compound  space group  case  method  remark  result  measured
VCuZn2  #123  -  PET-OMat-S (machine-learned potential)  not the ground state  shear modulus (Hill average) 49.09 GPa; Young's modulus (Hill average) 128.7 GPa; elastic constant C11 153.7 GPa; elastic constant C12 96.10 GPa; elastic constant C13 97.31 GPa; elastic constant C33 135.0 GPa  -
RuIrCo  #156  at 4 GPa  GGA-PBEsol  -  change in volume -1.255 %  -
TaPd2  #71  -  r²SCAN  -  volume 15.5 Å³/atom  volume = 15.36 Å³/atom (diffraction)
In2Ga3As4Sb  #119  ε_[100] = +1%, uniaxial  PET-OMAD-S (machine-learned potential)  -  energy relative to the unstrained cell 0.577 meV/atom; uniaxial stress, positive in tension 0.696 GPa  -
U2NiCdSn2  #187  -  GGA-PBEsol  -  net magnetic moment 0.77 μB/atom  -
Sn2GeSiP4  #82  -  HSE  -  density of states within about 0.2 eV of the Fermi level 0.077 states/eV per atom  -
YPd  Cmcm  -  HSE  -  bulk modulus 85 GPa  -
PdH2  #225  -  GGA-PBEsol  -  shear modulus (Hill average) 26.60 GPa; Young's modulus (Hill average) 75.85 GPa; Poisson's ratio (Hill average) 0.426; longitudinal speed of sound in a polycrystal 4.951 km/s; transverse speed of sound in a polycrystal 1.780 km/s; elastic Debye temperature 312.5 K  -
CuAl3As2Te2  P-4m2  -  mBJ  -  mean electron effective mass 0.41 m_e  -
K2NiF4-type Ca2SiO4  I4/mmm  -  LDA  -  mean electron effective mass 0.59 m_e  -
Ir4Zn3Si  I4/mmm  -  GGA-PBEsol  -  formation energy -0.35 eV/atom  -
HfNi2Al5  #139  under biaxial strain of -1.5% in the (001) plane  optB88-vdW  -  density of states within about 0.2 eV of the Fermi level 0.291 states/eV per atom; energy relative to the unstrained cell 4.415 meV/atom; mean in-plane stress, positive in tension -3.484 GPa  -